Computed values

Crystal; Space group; System; experimental value; Functional; Remark; Result
tetragonal NdMnZnGe₂; I-4m2, No. 119; -; -; r²SCAN; -; E_f -0.6 eV per atom
monoclinic Mn₄Ni₇Cu₂Ge₃; Cm, No. 8; -; -; r²SCAN; -; E_f -0.2 eV per atom
rhombohedral MgSiN₂; R-3m, No. 166; -; MgSiN2 (Pna21): bulk modulus = 184 GPa (powder); r²SCAN; -; K0 245 GPa
monoclinic BHS; Cc, No. 9; -; -; r²SCAN; -; theoretical band-gap energy 3.6 eV
orthorhombic TlCuHfSe₃; Cmcm, No. 63; -; -; HSE06; -; theoretical band-gap energy 1.2 eV
orthorhombic Rb₂NiO₃; Cmcm, No. 63; -; -; r²SCAN; -; proportion of oxygen p states at the valence band edge 58 %
Ba2CeTaO6; C2/m; -; -; r2SCAN+U; the magnetic order is undecided; "largest local moment 0.93 μB; net magnetization 0.07 T; FM stabilisation energy against the most favourable competing order 0.0 meV per magnetic atom"
NaLi4TaO5; C2/m; -; -; r²SCAN; -; theoretical band-gap energy 4.3 eV
orthorhombic TlAuSe; Cmcm, No. 63; -; -; vdW-DF-cx; -; E_f -0.2 eV per atom
TaFeB3; Cmcm; -; -; r²SCAN; -; E_f -0.5 eV per atom
Li5La6O6I13; Cm; -; -; r²SCAN; -; E_f -2.3 eV per atom
rhombohedral LaCN₂; R-3m, No. 166; -; -; r2SCAN+rVV10; -; net magnetic moment μ 0.0 μB/atom
orthorhombic PbPt₂O₆; Pmn2₁, No. 31; NSP calculation; -; r²SCAN; -; mean atomic volume 13 Å3/atom
orthorhombic Tl₃CoCl₅; P222₁, No. 17; -; -; r2SCAN+U+rVV10; -; "largest local moment 2.57 μB; net magnetization 0.00 T; FM stabilisation energy against the most favourable competing order -13 meV per magnetic atom"
α-P3N5; C2/c; -; P3N5 (Imm2): volume = 9.25 Å³/atom (diffraction); PBE; -; mean atomic volume 13 Å3/atom
Ti7O9; P-6; -; -; PBE; -; net magnetic moment μ 0.0 μB/atom
rhombohedral FeCo₇; R-3m, No. 166; -; -; r²SCAN; -; net magnetic moment μ 1.9 μB/atom
AgAlS2; P3m1; -; -; r2SCAN+rVV10; -; "proportion of sulfur p states at the valence band edge 78 %; Ag d character of the valence band edge 16 %"
Tl3CoCl6; R-3; -; -; r2SCAN+U; -; net magnetic moment μ 0.2 μB/atom
trigonal KNaThF₆; P-3, No. 147; -; -; PBE; -; net magnetic moment μ 0.0 μB/atom
tetragonal YRh₄Si₄; I4/mmm, No. 139; -; -; r²SCAN; -; E_f -0.9 eV per atom
NiReCl6; Fdd2; -; -; r2SCAN+rVV10; -; "density 4.21 g/cm3; energy of cohesion 3.61 eV per atom"
hexagonal Co₆RhPt; P-6m2, No. 187; -; -; r²SCAN; -; mean atomic volume 12 Å3/atom
tetragonal YNp₂CN₂; P4/nmm, No. 129; -; -; r²SCAN; -; E_f -1.2 eV per atom
hexagonal NaCu₂Mo₂Cl₉; P-6, No. 174; -; -; r²SCAN; -; "density 3.31 g/cm3; signed distance to the hull of all other phases (positive above) 26 meV atom⁻¹; energy of cohesion 3.41 eV per atom"
tetragonal UPTe; I4/mmm, No. 139; -; saturation moment per atom = 0.4567 μB (5 K, spontaneous moment from easy-axis magnetisation); r2SCAN+rVV10; -; net magnetic moment μ 0.0 μB/atom
monoclinic SrFeScO₄; P2₁/m, No. 11; -; -; r2SCAN+U+rVV10; -; density 4.39 g/cm3
zinc-blende MgSe; F-43m; -; -; G₀W₀@HSE06; -; smallest vertical gap relative to the band gap Eg, both from HSE06-based G₀W₀ 0.00 eV
Tl3Mo3SbSe3; P63/m; -; -; r²SCAN; -; E_f -0.4 eV per atom
orthorhombic CeYSc₂O₆; Pmn2₁, No. 31; -; -; r2SCAN+U; -; density 5.42 g/cm3
orthorhombic AlOCl; Pmmn, No. 59; -; volume = 16.71 Å³/atom (diffraction); PBE; -; mean atomic volume 17 Å3/atom
orthorhombic PdI₂Br₂; Pbam, No. 55; -; -; rev-vdW-DF2; -; theoretical band-gap energy 0.0 eV